| Crystal | Space group | Case | measured | Method | Volume [Å³/atom] |
|---|---|---|---|---|---|
| BaPd2Bi2 | P4/mmm | - | - | PET-OMat-S (machine-learned potential) | 28.0 |
| Au3Cu | Pm-3m | +1.5% biaxial strain in the (001) plane | unstrained Au3Cu (Pm-3m): volume = 15.76 Å³/atom (diffraction) | EAM (force field) | 15.8 |
| Fe2Co7Ni | P3m1 | - | - | PBE | 11.0 |
| rhombohedral MgGePBi | R3m | at a pressure of 8 GPa | - | revPBE | 23.6 |